Measurements on CdCr2O4 (Fd-3m) find a volume of 11.34 Å³/atom (diffraction). According to HSE06+D3, spinel CdCr2O4 [Fd-3m] has a volume of 11.1 Å³ per atom.
At the r2SCAN+rVV10 level, chalcopyrite As2GeMn shows a calculated band gap of 1.04 eV.
At the BLYP level, CdP4 [P21/c] shows an energy of formation of -0.09 eV per atom.
According to PBE0, NbIr [P4/mmm] has an energy of formation of -0.67 eV per atom.
At the mTASK level, La2MgTiO6 [P21/c] (on the r2SCAN structure) shows a calculated band gap of 4.37 eV.
According to G0W0@r2SCAN, plus r2SCAN's shift by spin-orbit coupling, CsLaO12P4 [P21] (structure relaxed at the r²SCAN level) has a calculated least direct gap of 9.09 eV.
Experiment gives CdIn2S4 (Fd-3m) a volume of 22.48 Å³/atom (diffraction). According to revPBE+D3, cadmoindite (CdIn2S4) has a volume of 22.8 Å³ per atom.
In experiments on CsNO3 (P31), the formation enthalpy is -494.2 kJ/mol (II, 298 K). At the DFT-PBE level, CsNO3 [P31] shows an energy of formation of -1.01 eV per atom.